First-principles data

When Ca₂MnAl₃ (space group #166) is calculated with DFT (r2SCAN), the shear modulus is 50 GPa and the Young's modulus is 116 GPa. We ran DFT (r2SCAN) on Sc3VCr2CH (space group Fd-3m) and found that its shear modulus is 45 GPa and its Young's modulus is 118 GPa. When CuMnAsO₄ (space group #63) is calculated with r2SCAN+U, the shear modulus is 44 GPa and the Young's modulus is 118 GPa. When α-B₂O₃ is calculated with DFT (r2SCAN), the shear modulus is 50 GPa and the Young's modulus is 114 GPa. In experiments on B2O3 (amorphous), the Young's modulus is 17.4 GPa (293 K). In experiments on B2O3 (amorphous, glass), the shear modulus is 6.55 GPa (298 K). We ran r2SCAN+rVV10 on SiB₂CS₂ (space group #160) and found that its shear modulus is 58 GPa and its Young's modulus is 137 GPa. When Rh2O3(II)-type Fe₂O₃ is calculated with r2SCAN+U+rVV10, the shear modulus is 97 GPa and the Young's modulus is 255 GPa. When Fe2O3 (hematite, R-3c) is measured, the shear modulus is 91 GPa (298 K) and the Young's modulus is 275 GPa. When Cu₃MgAl₂O₆ (space group #12) is calculated with DFT (r2SCAN), the shear modulus is 72 GPa and the Young's modulus is 189 GPa. We ran DFT (r2SCAN) on BaAu₂SiS₄ (space group #23) and found that its shear modulus is 12 GPa and its Young's modulus is 32 GPa. We ran DFT (r2SCAN) on Li₄NiCuN₂ (space group #164) and found that its shear modulus is 45 GPa and its Young's modulus is 114 GPa. We ran r2SCAN+rVV10 on Cs₂SbH (space group #107) and found that its shear modulus is 3 GPa and its Young's modulus is 8 GPa. We ran r2SCAN+U on Ti₅O₈ (space group #1) and found that its shear modulus is 49 GPa and its Young's modulus is 130 GPa. When Co8B (space group Fm-3m) is calculated with DFT (r2SCAN), the shear modulus is 80 GPa and the Young's modulus is 215 GPa. We ran r2SCAN+U on Gd₂Mn₂O₇ (space group #74) and found that its shear modulus is 111 GPa and its Young's modulus is 281 GPa. We ran DFT-PBEsol on Nb₄V₃Mn₁₁ (space group #164) and found that its shear modulus is 75 GPa and its Young's modulus is 204 GPa. When Ti₂O (space group #58) is calculated with DFT (r2SCAN), the shear modulus is 131 GPa and the Young's modulus is 321 GPa. We ran r2SCAN+rVV10 on VMoO₅ (space group #31) and found that its shear modulus is 49 GPa and its Young's modulus is 129 GPa. We ran DFT (r2SCAN) on Cr₄ZnGaC₂ (space group #194) and found that its shear modulus is 75 GPa and its Young's modulus is 190 GPa. We ran r2SCAN+D4 on AgAl₄GeSb₃ (space group #215) and found that its shear modulus is 31 GPa and its Young's modulus is 79 GPa. We ran DFT (r2SCAN) on antiperovskite Mn3HgN (space group Pm-3m) and found that its shear modulus is 62 GPa and its Young's modulus is 156 GPa. When Cu₄Cd₄MnFe₃Sn₄O₂₀ (space group #25) is calculated with r2SCAN+U, the shear modulus is 44 GPa and the Young's modulus is 120 GPa. We ran DFT (r2SCAN) on ThHf₂Fe₉ (space group #166) and found that its shear modulus is 81 GPa and its Young's modulus is 204 GPa. When cubic SrRuO3 (space group Pm-3m) is calculated with DFT (r2SCAN), the shear modulus is 95 GPa and the Young's modulus is 244 GPa. As measured, SrRuO3 (Pnma) has a shear modulus of 60.1 GPa (sound velocities) and a Young's modulus of 161 GPa (sound velocities). When Co₂MnGe (space group #225) is calculated with DFT (r2SCAN), the shear modulus is 108 GPa and the Young's modulus is 277 GPa. When NaMn₂ScO₄ (space group #166) is calculated with r2SCAN+U, the shear modulus is 48 GPa and the Young's modulus is 125 GPa. When FeCo₃Ni₂ (space group #189) is calculated with DFT (r2SCAN), the shear modulus is 79 GPa and the Young's modulus is 211 GPa. When half-Heusler LiZnSb is calculated with r2SCAN+rVV10, the shear modulus is 37 GPa and the Young's modulus is 90 GPa. When Co₂Pd₆B (space group #164) is calculated with DFT (r2SCAN), the shear modulus is 32 GPa and the Young's modulus is 91 GPa. When Th₄AuAs₃ (space group #221) is calculated with r2SCAN+rVV10, the shear modulus is 51 GPa and the Young's modulus is 132 GPa. When Na4MnO4 (space group Fmm2) is calculated with r2SCAN+U, the shear modulus is 17 GPa and the Young's modulus is 46 GPa. When RbLuSb₂O₇ (space group #46) is calculated with DFT (r2SCAN), the shear modulus is 82 GPa and the Young's modulus is 207 GPa. We ran r2SCAN+U on Sr₂CrOsO₆ (space group #12) and found that its shear modulus is 55 GPa and its Young's modulus is 147 GPa. We ran r2SCAN+U on Co₄VO₆(PO₄) (space group #5) and found that its shear modulus is 63 GPa and its Young's modulus is 163 GPa.